compound & space group & method & result & experiment \\
\hline
β-FeSe & P4/nmm & BEEF-vdW & Fe spin magnetic moment m_s 2.72 μB & - \\
NaFeO2 & Pna21 & r2SCANh & Fe spin magnetic moment m_s 3.67 μB & ordered moment 4.2 μB (β, for Fe, 290 K) \\
FeOCl & Pmmn & r2SCAN+D3 & Fe spin magnetic moment m_s 3.73 μB & - \\
Fe4O5 & Cmcm & PBE0 & Fe spin magnetic moment m_s 3.90 μB; O spin magnetic moment m_s 0.19 μB & - \\
bcc Fe & Im-3m & RPBE & Fe spin magnetic moment m_s 2.29 μB & ordered moment 2.22 μB (bcc, for Fe, polarised neutron diffraction) \\
gillespite I (BaFeSi4O10) & - & RPBE & Fe spin magnetic moment m_s 3.36 μB & - \\
B20 FeGe & P213 & B3LYP & Fe spin magnetic moment m_s 2.75 μB & ordered moment 1 μB (cubic B20, for Fe, quoted from earlier work) \\
ilmenite FeTiO3 & R-3 & rev-vdW-DF2 & Fe spin magnetic moment m_s 3.35 μB & ordered moment 4 μB (ilmenite, for Fe) \\
LaFe4Sb12 & Im-3 & PBEsol & Fe spin magnetic moment m_s 0.25 μB & - \\
pyrite FeS2 & - & optB88-vdW & Fe spin magnetic moment m_s 0.00 μB & - \\
FeTe2O5Br & P21/c & r2SCAN+rVV10 & Fe spin magnetic moment m_s 3.83 μB & ordered moment 4.02 μB (single crystal, for Fe, amplitude of incommensurate modulated moment, combined 1.8 K and 5 K data, neutron diffraction) \\
orthorhombic FeTe2 & - & LDA & Fe spin magnetic moment m_s 0.00 μB & - \\
chromite (FeCr2O4) & - & B3LYP & Fe spin magnetic moment m_s 3.32 μB; Cr spin magnetic moment m_s 2.47 μB & - \\
K2FeGe3Se8 & P21 & PBEsol & Fe spin magnetic moment m_s 3.02 μB & - \\
Y3Fe5O12 & Ia-3d & revPBE & Fe spin magnetic moment m_s 3.61 μB & ordered moment 3.75 μB (garnet, for Fe, octahedral (a) site, polarized neutron diffraction) \\
alpha-Fe2O3 & - & HSE06+D3 & Fe spin magnetic moment m_s 3.92 μB & ordered moment 4.9 μB (hematite, for Fe, bulk) \\